First-principles data

DFT (PBEsol) run on Mo1 O6 Rb1 Te1 in P312, (11-20) face, 8.0 Å thin film finished: density of states within about 0.2 eV of the Fermi energy = 0.211 states/eV per atom
EV93 run on ordered Mg₀.₄Zn₀.₆Se₀.₄Te₀.₆ in R3m finished: average electron effective mass = 0.18 m0
optB88-vdW run on Au1 Cu2 Hf3 Zn3 in P-62m, (10-10) face, 6.0 Å thin film finished: workfunction = 3.60 eV
HSE06 hybrid DFT run on B6 Ba2 O12 Pb1 in R-3 finished: theoretical max. energy gap near E_F = 5.372 eV, theoretical gap between the highest occupied and lowest unoccupied levels = 5.372 eV
HSE06 hybrid DFT run on As1 Fe1 Ta1 in Pnma finished: density of states within about 0.4 eV of the Fermi energy = 0.247 states/eV per atom
r2SCAN+rVV10 run on TaNbW2Co8 in P3m1, neutral Co vacancy (site 1 of 4), 36-atom cell finished: density of states within about 0.4 eV of the Fermi energy = 1.042 states/eV per atom, spin polarization near E_F = -28.49 %, total magnetic moment per cell = 39.82 μB, maximum local spin moment = 1.752 μB
HSE06 hybrid DFT run on O2 Te1 in Ima2, (0 1 0) face, 13.1 Å thin film finished: theoretical E_g (direct) = 3.851 eV; vs experimental value: bulk O2 Te1 (alpha-O2 Te1 (paratellurite), P41212): smallest direct gap 3.79 eV (powder, diffuse reflectance spectroscopy)
r2SCAN meta-GGA run on Au5Ni4 in I4/mmm finished: density of states within about 0.4 eV of the Fermi energy = 0.964 states/eV per atom, spin polarization near E_F = -63.65 %, maximum local spin moment = 0.567 μB
HISS run on ordered Ge₂.₅Si₁.₅C in Imm2, (0 1 0) face, 3.6 Å thin film finished: theoretical E_g = 0.00 eV
r2SCAN-L run on Ni3 Pt1 Si5 in P3m1, neutral Vac_Ni center (next to 4 Si), pure-element reservoirs, 36-atom supercell (remark: doubtful: it includes the strain energy of another functional's geometry) finished: formation energy = 0.41 eV
r2SCAN meta-GGA run on Au1 Cu3 Sn4 Sr2 in P1 finished: ρ_calc = 7.441 g/cm3, average nearest-neighbor distance = 2.738 Å, lattice parameter a = 6.072 Å, unit cell dimension b = 6.584 Å, unit-cell parameter c = 6.587 Å, mean Cu–neighbor distance (6 nearest neighbors) = 2.654 Å
DFT (PBEsol) run on ordered Zr₀.₂₅Ti₀.₇₅Te₂, I_Te center (next to 3 Ti) in a sheet, sublattice concentration 1/24 (remark: doubtful) finished: total magnetic moment per cell = 0.500 μB, maximum local spin moment = 0.064 μB